Calculated properties

Formula	Symmetry	Method	Remark	top zone-centre optical mode [cm^-1]	lab value
monoclinic ordered Hf0.5Zr0.5O2	P21/c	DFT-r2SCAN	without LO-TO splitting	790	-
Ba2ZnTeO6	Fm-3m	DFT-r2SCAN	without LO-TO splitting	704	-
tetragonal Ca2SiB2O7	P-421m	DFT-r2SCAN	without LO-TO splitting	1214	-
monoclinic SrPO3F	P21/c	DFT-HSE06	without LO-TO splitting	1213	highest zone-centre phonon = 1192 cm⁻¹ (powder, ATR infrared spectroscopy)
scheelite GdVO4	-	DFT-r2SCAN	without LO-TO splitting	847	highest zone-centre phonon = 830 cm⁻¹ (Raman)
tetragonal HfGeO4	I41/a	DFT-r2SCAN	without LO-TO splitting	800	-
monoclinic Hf3SnO8	P2	DFT-HSE06	without LO-TO splitting	778	-
tetragonal ordered Zr0.75Ti0.25O2	I-42m	DFT-HSE06	without LO-TO splitting	764	-
SrNdCoO4	I4mm	DFT-r2SCAN	without LO-TO splitting	599	-
triclinic BaLa7Mg5Nb3O24	P1	DFT-HSE06	without LO-TO splitting	788	-
cubic MnGa2O4	Fd-3m	DFT-HSE06	without LO-TO splitting	713	-
orthorhombic Dy3CoO6	Cmc21	DFT-r2SCAN	without LO-TO splitting	651	-